DFT results

Task: estimate the PET-MAD-S 1.6 (machine-learned potential) result for Al4ZrC4 (space group P-3m1) (-1% uniaxial strain along [1-100]).
Answer: volume 12 Å^3/atom

Q: What does PBEsol give for BiAlO3 (space group R3m)?
A: The hole effective mass (harmonic mean over directions) is 1.391 m_0.

Task: estimate the PBEsol result for TiFe2Co2Ni7 (space group P-4m2).
Answer: crystal density 8.762 g/cm³, average nearest-neighbor distance 2.458 Å, lattice constant a 3.531 Å, lattice parameter c 10.46 Å and average of the 12 shortest interatomic distances from the Ti site 2.513 Å

Q: What does LDA give for a two-dimensional structure of ordered GeSe0.5Te0.5?
A: The electron affinity χ is 3.9 eV.

Q: What does PBEsol give for SiO2 (space group I-4m2)?
A: The formation energy per atom is -2.9 eV/atom.
When SiO2 (low quartz (α-quartz), P3121) is measured, the formation enthalpy is -910.9 kJ/mol (298 K).

Q: What does PBE give for Mg2CdZnO4 (space group P4/mmm) (-1% biaxial strain in the (100) plane)?
A: The volume is 11 Å^3/atom.

Q: What does rev-vdW-DF2 give for SiC (space group R3m)?
A: The volume is 15 Å^3/atom.
Measurements on SiC (P3m1) find a volume of 10.33 Å³/atom (diffraction).

Q: What does GW (G0W0@PBE) give for B2AlP2As (space group P3m1)?
A: The theoretical direct gap Eg,dir is 2.358 eV.

Q: What does LDA (VWN) give for Pt2SnTe6 (space group P-3m1) (under uniaxial strain of -3% in the [1-100] direction)?
A: The mean density of states in a window of roughly ±0.2 eV centred on EF is 0.471 states/eV per atom.

Q: What does PBEsol give for FeCoNi (space group P3m1) (under uniaxial strain of -1.5% in the [0001] direction)?
A: The mean transverse strain ε_trans is 0.388 %.

Q: What does PBE give for Ge4TiSnO8 (space group P2/m)?
A: The volume is 15 Å^3/atom.

Q: What does PET-OMAD-S+D3(BJ) (machine-learned potential) give for ordered In0.5Ga0.5S (space group P-6m2) (under biaxial strain of +2% in the (0001) plane)?
A: The volume is 23 Å^3/atom.